As measured, unstrained AgAlSe2 (chalcopyrite, I-42d) has a band gap of 2.55 eV. Within DFT-PBEsol, AgAlSe2 (P3m1, no. 156) ((0001) plane strained biaxially by -1%) is found to have a calculated min. direct gap of 0.954 eV.

Ir3Ni (P-6m2) was studied in PBEsol+DMFT, where its largest paramagnetic-state d-shell local moment at long times equals 0.186 μ_B, its instantaneous d-shell moment (maximum over sites) equals 1.078 μ_B and its quasiparticle mass enhancement equals 1.203.

Within PBE0, PB3O6 (C2, no. 5) is found to have a calculated min. direct gap of 6.901 eV.

La6Cd3In (Pmm2) (on the lattice of La6Tl3In) was studied in DFT-PBEsol (remark: doubtful), where its density of states within about 0.2 eV of the Fermi energy equals 1.294 states/eV per atom.

As measured, unstrained SiO2 (P42/mnm) has a highest zone-centre phonon of 966.2 cm⁻¹ (Raman). Within DFT-PBEsol, SiO2 (I-42d) (+3% uniaxial strain along [110]) (remark: without LO-TO splitting) is found to have an ω_max(Γ) of 1114 cm⁻¹.

IrGa2 (Fm-3m, no. 225) was studied in vdW-DF-C09, where its lowest zone-centre optic mode frequency (negative when imaginary) equals 165.0 cm⁻¹.

HfNb2VC4 (P4/mmm) was studied in DFT (r2SCAN), where its density of states within about 0.2 eV of the Fermi energy equals 0.418 states/eV per atom.

ordered Si1.5Sn0.5C (Cm, no. 8) was studied in DFT (LDA), where its volume per atom equals 15.1 Å3/atom.

Rb2LiIrI6 (P-3m1) was studied in DFT-PBEsol (remark: without LO-TO splitting), where its ω_max(Γ) equals 239 cm⁻¹.

MnRh2Al3 (P4/mmm, no. 123) ((110) plane strained biaxially by +1%) was studied in MS1, where its density of states within about 0.2 eV of the Fermi energy equals 0.289 states/eV per atom, its electron spin polarization in an energy window around EF equals -27.26 %, its maximum local spin moment equals 1.839 μ_B, its elastic strain energy equals 1.394 meV atom⁻¹ and its mean biaxial stress (tension positive) equals 2.767 GPa.

Rb2LuGaBr6 (R-3) was studied in optB88-vdW, where its ΔHf equals -1.96 eV atom⁻¹.

Ge2Si (Imma, no. 74) was studied in DFT-PBEsol, where its volume per atom equals 21.8 Å3/atom.